Computed values

Sn2Sr [P6/mmm] was studied in PET-MAD-S 1.6 (machine-learned potential) (remark: without LO-TO splitting), where its highest phonon wavenumber at q = 0 (without LO–TO splitting) equals 150 1/cm.
Within PBEsol, In2AgLiSe4 [I-4] is found to have an average volume per atom of 26.5 Å³/atom.
Within HSE06@PBE, Si2GeN4 [P2_1/m] (+2% uniaxial strain parallel to [010]) is found to have a theoretical energy gap of 4.98 eV.
Within r2SCAN, W2Ni [Fm-3m] is found to have an E_form of 0.84 eV atom⁻¹.
InGaO3 [Cm] (+3% biaxial strain in the (100) plane, other dimensions held) was studied in PBE (remark: doubtful), where its hole effective mass (harmonic mean over directions) equals 4.913 m0.
In3Cu3Ag4 [Amm2] (at 10 GPa) was studied in r2SCAN, where its density of electronic states g(E) within roughly 0.2 eV on either side of the Fermi level equals 0.248 states/eV per atom.
In the lab, PbF2 (Fm-3m) shows a highest zone-centre phonon of 257 cm⁻¹ (300 K, Raman scattering). PbF2 [Fm-3m] was studied in WC (remark: without LO-TO splitting), where its highest phonon wavenumber at q = 0 (without LO–TO splitting) equals 251 1/cm.
A sheet of In3Al2GaSe6 (+1.5% uniaxial strain along a shortest lattice vector) was studied in HSE06@PBE, where its theoretical lowest direct band-gap energy E_dir equals 2.369 eV.
Experiment gives unstrained SiO2 (P42/mnm) a highest zone-centre phonon of 966.2 cm⁻¹ (Raman). silica [Fd-3m] (+1% (111) biaxial strain, out-of-plane dimension fixed) was studied in PBEsol (remark: without LO-TO splitting), where its highest phonon wavenumber at q = 0 (without LO–TO splitting) equals 1152 1/cm.
PtNi3Si4 [Cmc21] (+1.6% uniaxial strain along [010]) was studied in WC, where its average volume per atom equals 12.8 Å³/atom.
Bi4Pd4CaBa [I4/mmm] was studied in PET-OMAD-S (machine-learned potential), where its frequency of the lowest Γ-point optical mode (negative values denote imaginary frequencies) equals -41.81 1/cm.
Experimentally, SiC (P63mc) has a formation enthalpy of -66.6 kJ/mol (4H). 4H-silicon carbide (P63mc before relaxation) was studied in r2SCAN, where its E_form equals -0.36 eV atom⁻¹.
Cd2MgSe3 [P6_3mc] was studied in AM05, where its theoretical lowest direct band-gap energy E_dir equals 1.178 eV.
Within PBEsol, InGaP2 [P3m1] (+5.4% shear strain between [1-100] and [11-20]) is found to have a frequency of the lowest Γ-point optical mode (negative values denote imaginary frequencies) of 59.18 1/cm.
Within RPBE, Ir2PtNiSi4 [Pm] (+2.4% uniaxial strain along [100]) is found to have a density of electronic states g(E) within roughly 0.2 eV on either side of the Fermi level of 0.280 states/eV per atom.
Within HSE06, AlTlSe2 [I4/mcm] (lattice parameters set to TlGaSe2 values) is found to have a theoretical energy gap of 0.81 eV.
Within PET-MAD-S 1.6 (machine-learned potential), Zn3MgS4 [P-43m] ((111) in-plane biaxial strain of -0.5%) is found to have an energy relative to the unstrained structure of 0.405 meV atom⁻¹ and a mean in-plane stress σ_∥ (positive = tensile) of -0.674 GPa.
iron selenide [P6_3/mmc] (at 3 GPa) was studied in PBEsol, where its frequency of the lowest Γ-point optical mode (negative values denote imaginary frequencies) equals 132.3 1/cm.
Within rSCAN, PtCo2Fe3 [Cmmm] is found to have a density of electronic states g(E) within roughly 0.2 eV on either side of the Fermi level of 0.691 states/eV per atom, a spin polarization near the Fermi level of -59.04 % and a largest local spin magnetic moment μ_spin of 3.113 μB.
Sc2H3Br3 [R32] was studied in r2SCAN+D3(BJ), where its orientationally averaged electronic relative permittivity ε_r,∞ equals 5.861, its directionally averaged long-wavelength refractive index equals 2.421 and its double refraction (n_e − n_o) equals -0.035.
Within PBEsol, a 2D sheet of MoNbS3Se (remark: doubtful) is found to have a vacuum work function of 5.95 eV.
In2HgAs2Br2 [C2] ([001], [010] shear strain component = +3.38%) was studied in PW91, where its hole effective mass (harmonic mean over directions) equals 0.639 m0, its energy relative to the unstrained structure equals 1.389 meV atom⁻¹ and its shear component of the stress tensor equals 0.395 GPa.
Within PBEsol, RhBaSrO4 [I4mm] ((001) in-plane biaxial strain of -1.2%) is found to have a (001) out-of-plane strain of 0.730 %.
aluminum sulfide [R-3c] ((0001) in-plane biaxial strain of -3%) was studied in PET-MAD-S 1.6 (machine-learned potential), where its average volume per atom equals 16.6 Å³/atom.
As measured, unstrained WS2 (3R, R3m) has a smallest direct gap of 2.06 eV (77 K, A exciton transition energy, exciton binding not added). 3R-tungsten disulfide [R3m] (-1% uniaxial strain parallel to [0001]) was studied in PBE+D3(BJ), where its theoretical lowest direct band-gap energy E_dir equals 1.916 eV.
Within PBEsol, FeScBi2O6 [R3] (+3% (11-20) biaxial strain, out-of-plane dimension fixed) (remark: doubtful) is found to have an energy relative to the unstrained structure of 14.12 meV atom⁻¹.
Within HSE06@PBE, sinoite (disilicon dinitride oxide) (+2% uniaxial strain parallel to [001]) is found to have a theoretical lowest direct band-gap energy E_dir of 6.352 eV.
Al3Ga3In2N8 [Pm] ([001], [010] shear strain component = +2.25%) was studied in PBE (remark: doubtful: the differences between the cells may be largely numerical noise or rounding), where its conduction-band effective mass equals 0.17 m0.
L21 AlRu2Nb was studied in r2SCAN+SOC (remark: doubtful: it includes the strain energy of another functional's geometry), where its E_form equals -0.72 eV atom⁻¹.
Within PBEsol, a 2D sheet of platinum ditelluride is found to have an average nearest-neighbor distance ⟨d_NN⟩ of 2.685 angstrom, a z_max − z_min of the atomic positions of 2.771 angstrom, an a of 3.983 angstrom and a mean bond length between the Pt site and its 6 nearest neighbours of 2.685 angstrom.
InSc4N5 [I4/m] was studied in PET-MAD-S 1.6 (machine-learned potential), where its frequency of the lowest Γ-point optical mode (negative values denote imaginary frequencies) equals 173.7 1/cm.
Within PBEsol, thorium digermanide [I4_1/amd] is found to have a theoretical energy gap of 0.00 eV.